Calculated properties

Tl2PdF3Br (Amm2); PBEsol; cell volume per atom 21.8 Å^3/atom
Er2CuAu (Fm-3m); PET-OMat-S (machine-learned potential); cell volume per atom 21.5 Å^3/atom
InN, ε_[11$\bar{2}$0] = -0.8%, uniaxial; PBE0; cell volume per atom 15.4 Å^3/atom; vs experiment: unstrained InN (P63mc): volume 15.39 Å³/atom (diffraction)
VTi$_{3}$C$_{3}$N (#38); AM05; cell volume per atom 9.4 Å^3/atom
AuCd-type PtMo, (010) in-plane biaxial strain of -2.4%; HSE06; cell volume per atom 14.4 Å^3/atom
In$_{2}$YNaBr$_{6}$ (#146); HISS; cell volume per atom 35.1 Å^3/atom
Bi$_{2}$In$_{2}$CuAg (#22); vdW-DF-C09; cell volume per atom 23.6 Å^3/atom
Cu2GeSSe2 (Cmc21), +1.2% biaxial strain in the (010) plane; HSE06; cell volume per atom 21.0 Å^3/atom
ZnNa$_{2}$SiTe$_{4}$ (#82); MS0; cell volume per atom 33.2 Å^3/atom
LiAgHgSiSe3Te (P1); r2SCAN; cell volume per atom 26.3 Å^3/atom
AlBAs$_{2}$ (#115), (100) in-plane biaxial strain of -2%; PET-OMAD-S (machine-learned potential); cell volume per atom 17.5 Å^3/atom
CuAuZr$_{2}$ (#139); HSE06; cell volume per atom 18.5 Å^3/atom